Computed values

| Crystal | Symmetry | System | Method | Remark | Result | expt. |
|---|---|---|---|---|---|---|
| In3BP2Sb2 | Cm | - | TASK | - | calculated energy band gap 0.0 eV | - |
| C14 TiCr2 | P63/mmc | - | rMS-RPBEl | - | formation energy from the elements 0.0 eV per atom | - |
| In5Ga2As7 | R3m | - | PBEsol | - | Hill-averaged shear modulus GH 28.41 GPa; VRH Young's modulus 73.30 GPa; elastic constant C11 99.96 GPa; elastic constant C12 39.02 GPa; elastic constant C13 33.41 GPa; elastic constant C33 111.7 GPa | - |
| FeNi5 | Cmmm | uniaxial [001] strain of +1.5% | r2SCAN | - | net magnetic moment μ 1.1 Bohr magnetons per atom | - |
| Nb2CrFe3 | P6_3/mmc | - | PET-OMat-S (machine-learned potential) | without LO-TO splitting | highest optical phonon frequency at Γ 323 cm-1 | - |
| IrCoRhAl4 | Amm2 | biaxial ε∥ = +1%, (001) plane | HSE06 | - | mean atomic volume 14 Å³ per atom | - |
| Gd3AlO | P-4m2 | at 6 GPa | HSE06 | - | net magnetic moment μ 0.0 Bohr magnetons per atom | - |
| C4H3OsO4P | Cc | - | HSE06+D3 | - | density ρ 2.886 g/cc; nearest-neighbor distance averaged over all atoms 1.287 Å; lattice constant a 12.16 Å; b-axis lattice constant 7.134 Å; lattice parameter c 9.341 Å; angle between the a and c axes of the conventional cell 107.3 ° | - |
| CaPtP6 | C2/m | - | PBEsol | without LO-TO splitting | highest optical phonon frequency at Γ 484 cm-1 | - |
| NaCl | - | biaxial ε∥ = +1.5%, (110) plane | PET-OMAD-S (machine-learned potential) | - | mean atomic volume 23 Å³ per atom | unstrained NaCl (Fm-3m): volume 21.99 Å³/atom (293 K, diffraction) |
| MnFe2Al4 | R-3m | at 10 GPa | LDA | doubtful | calculated energy band gap 0.0 eV | - |
| YCu2Sn2 | P4/nmm | biaxial ε∥ = +1%, (001) plane | PBEsol | doubtful | near-Fermi-level density of states (DOS, window half-width ≈ 0.2 eV) 0.312 states/eV per atom | - |
| SbCr2AlO6 | R3 | - | r2SCAN | - | formation energy from the elements -2.2 eV per atom | - |
| C40 TiSi2 | - | uniaxial [1-100] strain of +0.5% | r2SCAN | - | mean atomic volume 14 Å³ per atom | unstrained TiSi2 (Fddd): volume 14.14 Å³/atom (diffraction) |
| Ga2SSe2 | Cc | - | r2SCAN | - | calculated minimum vertical band gap 2.033 eV | - |
| Co2CuAl3 | P4/mmm | - | HSE06 | - | mean atomic volume 12 Å³ per atom | - |
| TaRh | Pmma | - | PBEsol | - | formation energy from the elements -0.5 eV per atom | - |
| tetragonal YNbO4 | - | at 1.5 GPa | MACE-MPA-0 (machine-learned potential) | - | mean atomic volume 13 Å³ per atom | YNbO4 (C2/c) at ambient pressure: volume 12.36 Å³/atom (diffraction) |
| RuAgCo | Pmm2 | in the RuIrCo lattice | LDA (VWN) | - | near-Fermi-level density of states (DOS, window half-width ≈ 0.2 eV) 1.332 states/eV per atom; electron spin polarization in an energy window around EF -44.84 %; maximum local spin moment 1.617 μ_B | - |
| HfIrSb | P-42m | - | r2SCAN+SOC | doubtful: it includes the strain energy of another functional's geometry | formation energy from the elements -0.8 eV per atom | - |
| MgHg2S3 | Cc | uniaxial [010] strain of +1.2% | mTASK | - | calculated energy band gap 1.9 eV | - |
| Ca3MgS4 | Cmmm | - | mBJ | - | median energy of optical transitions 7.303 eV | - |
| RbSrCl3 | R-3 | - | HSE06 | - | calculated minimum vertical band gap 6.589 eV | - |
| InSb | - | biaxial ε∥ = +0.8%, (110) plane | SG4 | - | mean atomic volume 35 Å³ per atom | unstrained InSb (F-43m): volume 33.98 Å³/atom (diffraction) |
| SiO2 | I4/m | - | PBEsol | - | conduction-band effective mass 0.45 mₑ | SiO2 (amorphous): electron mass 0.5 m_e (film, tunnelling effective mass, thermally grown thin oxide, Fowler-Nordheim tunnelling) |
| NbVO5 | Cc | uniaxial [010] strain of +1% | r2SCAN | - | lattice constant a 12.33 Å; b-axis lattice constant 4.828 Å; lattice parameter c 5.486 Å; density ρ 4.705 g/cc; nearest-neighbor distance averaged over all atoms 1.775 Å; d_min(O–first shell) 1.630 Å | - |
| La2YIn3S6 | C2/m | +2.25% biaxial strain in the (010) plane, other dimensions held | PBEsol | - | conduction-band effective mass 0.80 mₑ | - |
| Cr3Ni2 | P4/mmm | - | PBEsol | doubtful | near-Fermi-level density of states (DOS, window half-width ≈ 0.2 eV) 1.244 states/eV per atom; electron spin polarization in an energy window around EF -11.10 %; maximum local spin moment 2.123 μ_B; spin-orbit-induced magnetic anisotropy energy (positive for an easy axis) 0.017 meV/atom; magnetocrystalline anisotropy constant K (K > 0 for an easy axis) 0.243 MJ/m³; orbital magnetic moment of the most magnetic element -0.003 μ_B | - |
| Hf2MoCo6Al3 | P4/mmm | biaxial ε∥ = +3.6%, (001) plane | BEEF-vdW | - | net magnetic moment μ 0.3 Bohr magnetons per atom | - |
| FeTi2S4 | Fd-3m | at 6 GPa | PBEsol | - | near-Fermi-level density of states (DOS, window half-width ≈ 0.4 eV) 0.803 states/eV per atom; maximum local spin moment 2.185 μ_B | - |
| Li14MnCuO9 | P3 | biaxial ε∥ = +2%, (0001) plane | r2SCAN | doubtful: the cells may be in different spin or electronic states, so their differences needn't come from the stated change | net magnetic moment μ 0.2 Bohr magnetons per atom | - |
| C6HCl2N3O6 | C2 | - | rVV10 | - | calculated energy band gap 2.5 eV | - |